Calculated properties

millerite (NiS) (R3m) by r2SCAN+D4 → heat of formation -0.48 eV per atom; vs experiment: formation enthalpy -82 kJ/mol (millerite, 298.15 K)
akimotoite (magnesium metasilicate) (#148) by rVV10 → heat of formation -2.84 eV per atom; vs experiment: formation enthalpy -1509 kJ/mol (akimotoite, 298 K)
BaMnF4 (Cmc21) by r2SCAN+D4 → heat of formation -3.57 eV per atom
A15 Mo3Al (#223) by MS2 → heat of formation -0.22 eV per atom
calcite calcium carbonate (#167) by LDA → heat of formation -2.58 eV per atom; vs experiment: formation enthalpy -1206.9 kJ/mol (calcite, 298 K)
Hf3Ge2 (#127) by r2SCAN → heat of formation -0.76 eV per atom
cubic cobalt diselenide (#205) by PBE+D3 → heat of formation -0.36 eV per atom; vs experiment: formation enthalpy -105.5 kJ/mol (298.15 K, selected mean of calorimetric and electrochemical cell values)
B1 potassium bromide by vdW-DF3-opt2 → heat of formation -1.80 eV per atom; vs experiment: formation enthalpy -393.8 kJ/mol, or -2.0407 eV/atom (B1, 298.15 K)
B2 NiAl (Pm-3m) by rev-vdW-DF2 → heat of formation -0.67 eV per atom; vs experiment: formation enthalpy -118.4 kJ/mol
Ba2ZnV2O8 (P21/c) by PBE → heat of formation -2.61 eV per atom
chalcopyrite lithium gallium ditelluride by BEEF-vdW → heat of formation -0.64 eV per atom
daubréelite (iron thiochromite) by LAK → heat of formation -0.98 eV per atom; vs experiment: formation enthalpy -488.4 kJ/mol (powder, 298.15 K, solid-state galvanic cell EMF)
zinc blende beryllium sulphide (#216) by r2SCAN+rVV10 → heat of formation -1.24 eV per atom; vs experiment: formation enthalpy -55.8 kcal/mol, or -1.21 eV/atom (298 K)
rock salt lanthanum monoantimonide by optB88-vdW → heat of formation -1.32 eV per atom; vs experiment: formation enthalpy -261.1 kJ/mol (300 K, direct-reaction isoperibol calorimetry)
CuFeSe2 (copper iron diselenide) (#111) by PBE → heat of formation -0.29 eV per atom
alpha-tellurium(IV) oxide (#92) by PBE+D3 → heat of formation -1.04 eV per atom; vs experiment: formation enthalpy -322.7 kJ/mol, or -1.115 eV/atom (298.15 K)